Q: What does PBEsol give for C_N in Sr4N2BrI (R-3m, #166) (substituted fraction x = 1/8) (remark: doubtful: differences from other cells or methods may come from unequal k-meshes, smearings or other settings)?
A: The largest local magnetic moment (spin contribution) is 0.612 μ_B.

Task: estimate the HSE06 result for the (100) face of MnCd4S4Se (I-4, #82) (4.6 Å thick film).
Answer: largest local magnetic moment (spin contribution) 4.413 μ_B

Task: estimate the PBEsol result for Mo substituting for V in Mg2VO4 (Fd-3m) (1 in 4) (remark: doubtful).
Answer: largest local magnetic moment (spin contribution) 0.948 μ_B

Task: estimate the HSE06 result for perovskite CoNaF3 (remark: not the ground state).
Answer: largest local magnetic moment (spin contribution) 2.744 μ_B
Measurements on it find an ordered moment of 2.89 μB (for Co, at 4 K, by neutron diffraction, on a powder).

Q: What does PBEsol give for CrPO5 (Cc, #9)?
A: The largest local magnetic moment (spin contribution) is 0.787 μ_B.

Q: What does r²SCAN give for Bi_Sn in SnGe2Si5 (P-42m, #111) (substituted fraction x = 1/4) (remark: doubtful)?
A: The largest local magnetic moment (spin contribution) is 0.010 μ_B.

Task: estimate the r²SCAN result for the (11-20) face of OsCrTlO6 (P312, #149) (5.1 Å thick film).
Answer: largest local magnetic moment (spin contribution) 1.136 μ_B

Task: estimate the LDA result for CuAsF5 (C2/c) (remark: not the ground state).
Answer: largest local magnetic moment (spin contribution) 0.000 μ_B

Task: estimate the HISS result for SmLa3N4 (Pm-3m, #221) (remark: doubtful: the run may have ended in a false, metastable or unconverged electronic or spin state).
Answer: largest local magnetic moment (spin contribution) 5.109 μ_B

Q: What does mBEEF give for AlRuSrO6 (P312, #149)?
A: The largest local magnetic moment (spin contribution) is 0.681 μ_B.

Task: estimate the TASK result for Cd_Ag in AgCsTeS3 (P2_1/c, #14) (substituted fraction x = 1/4).
Answer: largest local magnetic moment (spin contribution) 0.109 μ_B

Task: estimate the PBEsol result for Al8IrAgCo6 (Pm-3m, #221) (remark: doubtful).
Answer: largest local magnetic moment (spin contribution) 0.308 μ_B

Task: estimate the SCAN+rVV10 result for Er2Ba3O5Cl2 (I4/mmm, #139).
Answer: largest local magnetic moment (spin contribution) 3.013 μ_B

Q: What does r2SCAN+D3(BJ) give for an ultrathin sheet of VMo2Se5Te (Cm, #8) (1L)?
A: The largest local magnetic moment (spin contribution) is 0.933 μ_B.

Task: estimate the TASK result for BaV3O8 (P21/m).
Answer: largest local magnetic moment (spin contribution) 1.030 μ_B

Q: What does r²SCAN give for Ir_Si in cubic perovskite SrSiO3 (substituted fraction x = 1/8) (remark: doubtful: differences from other cells or methods may come from unequal k-meshes, smearings or other settings)?
A: The largest local magnetic moment (spin contribution) is 0.431 μ_B.